DFT results

According to r²SCAN+U+rVV10, CsFeI₄ (cesium iron iodide) in Pnma has a volume per atom of 45.6 A^3/atom. Experimentally, CsFeI4 (P21/c) has a volume of 43.56 Å³/atom (diffraction).

According to DFT-r2SCAN, Sr₂Gd₂O₅ (strontium gadolinium oxide) in R3m has a volume per atom of 16.1 A^3/atom.

At the DFT-r2SCAN level, SrMn₂PtTe₆ (strontium manganese platinum telluride) in Pm shows a volume per atom of 30.3 A^3/atom.

At the r²SCAN+rVV10 level, AgGa₂As (silver gallium arsenide) in I4/mcm shows a volume per atom of 18.3 A^3/atom.

At the DFT-r2SCAN level, YCo₂Cu₃ intermetallic in Cmmm shows a volume per atom of 14.2 A^3/atom.

At the r²SCAN+rVV10 level, Zr2SnS6 in P63/mmc shows a volume per atom of 23.5 A^3/atom.

At the DFT-r2SCAN level, LuPtIn intermetallic in P6̄2m shows a volume per atom of 20.8 A^3/atom.

According to r²SCAN+U, Mo2O5 in C2/c has a volume per atom of 15.1 A^3/atom.